Calculated properties

In3TeSeS (space group Cm, monoclinic) by r2SCAN+D3(BJ) => CBM effective mass 0.16 mₑ
LaLi2Al3 (space group P6/mmm) by DFT-PBEsol => bulk elastic modulus 57 GPa
Bi2InAg (space group Immm, orthorhombic) by DFT-PBE => longest center-to-vertex distance in the Bi coordination polyhedron 3.541 angstrom
Hf2TaNbC4 (space group Cmmm) by DFT-PBE => DOS within ~0.4 eV of E_F 0.287 states/eV per atom, relative energy E_rel (reference: P2/m ordering) 20.80 meV/atom
Ga3In (space group P63/mmc, hexagonal) by DFT-PBE => heat of formation 0.03 eV/atom
CdHgTe2 (space group P3m1), -1% uniaxial strain along [11-20] by PBEsol+D3 => calculated E_g (direct) 0.309 eV
Sc2SeTe2, nanosheet, uniaxial strain of +2.4% in the sheet plane, transverse to the shortest primitive vector by WC (remark: doubtful) => CBM effective mass 0.51 mₑ
Al4TiCo2 (space group Cm, monoclinic) by DFT (LDA) => DOS within ~0.2 eV of E_F 0.635 states/eV per atom
WTe2, nanosheet, +3% in-plane biaxial strain by WC => conduction band minimum below the vacuum level 3.91 eV
ZrCu (space group Cm, monoclinic) by DFT-PBEsol => minimum first-shell distance around Cu 2.517 angstrom, longest center-to-vertex distance in the Cu coordination polyhedron 3.205 angstrom
α-PtO2 (space group P63mc, hexagonal), uniaxial strain ∥ [1-100]: -3% by DFT-PBE => calculated E_g 1.36 eV; vs measured: PtO2 (P-3m1): band gap 1.8 eV (nanostructure, quoted from Jin et al.)
Au2O3 (space group Fdd2, orthorhombic), at 4 GPa by HSE06@PBE => calculated E_g 2.48 eV
MnCoKAs2 (space group I-4m2, tetragonal) by PET-OMat-S (machine-learned potential) => average volume per atom 20.7 Å3/atom
Ge5Si (space group P3m1, trigonal) by Tersoff (force field) => frequency of the lowest Γ-point optical mode (negative values denote imaginary frequencies) 93.85 cm⁻¹
SbSe3 (space group P4/mmm, tetragonal) by DFT-PBEsol => frequency of the lowest Γ-point optical mode (negative values denote imaginary frequencies) 39.41 cm⁻¹
Mo3WS8 (space group Imm2, orthorhombic), +2% isotropic strain within the (010) plane by PBE+D3(BJ) => longest center-to-vertex distance in the S coordination polyhedron 2.422 angstrom, out-of-plane strain normal to (010) -0.641 %